Crystal  Space group  System  observed  Functional  Result
PbHfS$_3$  R$\bar{3}$  -  -  HSE12  computed minimum vertical band gap 2.740 eV; median of the optical transition energies 5.092 eV
Hg3Zn5S6Te2  P3m1  -  -  HSE06  computed minimum vertical band gap 0.614 eV; hole conductivity effective mass (directional harmonic mean) 0.313 m_e
Hg8S6TeSe  Pm  -  -  mBJ  computed minimum vertical band gap 0.457 eV
36H-SiC  P3m1  -  SiC (cubic, F-43m): smallest direct gap 6.0 eV (300 K)  GFN1-xTB (tight binding)  computed minimum vertical band gap 2.906 eV
CuAgSbO$_3$  Pc  lattice parameters set to CuAgBiO$_3$ values  -  GW (G0W0@r²SCAN)  computed minimum vertical band gap 1.837 eV
CsCN  R3m  -  -  HSE06  computed minimum vertical band gap 7.120 eV; hole conductivity effective mass (directional harmonic mean) 2.237 m_e
SiGe4  R-3m  at 4.5 GPa  Si0.2Ge0.8 (hexagonal (lonsdaleite, 2H) random alloy, P63/mmc): band gap 0.57 eV (nanostructure, 4 K, photoluminescence)  HSE06  computed minimum vertical band gap 1.232 eV
TiSn$_2$PtS$_8$  Cm  lattice parameters set to TiSn$_2$PtSe$_8$ values  -  HSE06  computed minimum vertical band gap 0.800 eV